Formula & Space group & Case & Theory & Remark & Volume [Å³/atom] & measured \\
\hline
RuCoGeAl & P4mm, no. 99 & - & DFT-PBE & - & 13 & - \\
rock-salt PbSe & - & pressure: 0.5 GPa & DFT-PBEsol & - & 28 & PbSe (Fm-3m) at ambient pressure: volume = 28.45 Å³/atom (120 K, diffraction) \\
GeSi₂ & Imma, no. 74 & - & GFN1-xTB (tight binding) & - & 23 & - \\
CuPt & P4/mmm, no. 123 & pressure: 4.5 GPa & vdW-DF2 & - & 15 & - \\
Ni₄GeSi₃ & R3, no. 146 & biaxially strained by -0.5% in the (11-20) plane & RPBE & - & 12 & - \\
GeSiO4 & Cmmm & +2% uniaxial strain along [100] & DFT-PBEsol & - & 9 & - \\
tetragonal BaTiO3 & P4mm & - & DFT-PBE & - & 13 & volume = 12.85 Å³/atom (diffraction) \\
EuZnAlP₂ & Cm, no. 8 & - & SevenNet-l3i5 (machine-learned potential) & doubtful: it relaxed to a cell whose proportions differ from the given one's by over 8% & 20 & - \\
GeSi2O6 & C222 & - & PET-OMat-S+D3(BJ) (machine-learned potential) & - & 15 & - \\
Pd₂GeSi & P4/mmm, no. 123 & pressure: 8 GPa & rSCAN & - & 14 & - \\
Al₂InGaO₆ & R3, no. 146 & uniaxial [11-20] strain of -0.8% & PET-OMAD-S+D3(BJ) (machine-learned potential) & - & 10 & - \\
GaAlAs₂ & C222, no. 21 & biaxially strained by +3% in the (010) plane & DFT-PBE & - & 25 & - \\